Computed values

[PBEsol] Ga2AlPAs2 (Cm): formation enthalpy = -0.38 eV/atom
[PBEsol] Sr2HfPbO6 (Fm-3m), 3 GPa: electron band mass = 0.33 m_0
[PBE+D3(BJ)] AlB3N4 (Imm2), 2 GPa: lattice parameter along the a axis = 2.631 Å, cell parameter along the b axis = 12.58 Å, c = 4.697 Å, mass per unit volume = 2.466 g/cm^3, mean nearest-neighbour (NN) spacing = 1.496 Å, minimum distance from B to its nearest neighbors = 1.363 Å
[PBE] Ni (Fm-3m): elastic stiffness constant C12 = 156.1 GPa, elastic stiffness constant C44 = 129.1 GPa, highest spin moment of any atom = 0.669 μB, Poisson's ratio (Hill) = 0.292, longitudinal sound velocity v_l (polycrystalline) = 5.993 km/s, transverse wave speed c_T in a polycrystalline solid = 3.248 km/s [expt.: C12 = 150 GPa (10 MHz pulse-echo), C44 = 118 GPa (fcc, single crystal), ordered moment = 0.6 μB (for Ni, reduced to saturation at 0 K), Poisson's ratio = 0.31 (fcc, 298 K), longitudinal speed of sound = 5814 m/s (293 K, unmagnetised, hard), transverse speed of sound = 3000 m/s, or 3 km/s (298 K)]
[PBEsol] Ge3Si3N8 (Imm2), -2.25% biaxial strain in the (001) plane, other dimensions held: mean nearest-neighbour (NN) spacing = 1.833 Å, minimum distance from Ge to its nearest neighbors = 1.833 Å, longest center-to-vertex distance in the Ge coordination polyhedron = 1.992 Å
[MACE-MPA-0 (machine-learned potential)] In3AuSn (Cm) (remark: doubtful: it relaxed to a cell whose proportions differ from the given one's by over 8%): mean atomic volume = 25.8 A^3/atom
[PBEsol] B1 SrS, 3 GPa: theoretical energy gap = 2.17 eV [expt.: SrS (Fm-3m) at ambient pressure: band gap = 4.1 eV (298 K)]
[PBE] ScPO4 (I-4): mass per unit volume = 1.753 g/cm^3, mean nearest-neighbour (NN) spacing = 1.612 Å, lattice parameter along the a axis = 5.722 Å, c = 8.098 Å, average Sc-site bond length (4 nearest neighbors) = 1.964 Å [expt.: ScPO4 (tetragonal, I41/amd): density = 3.7 g/cm³]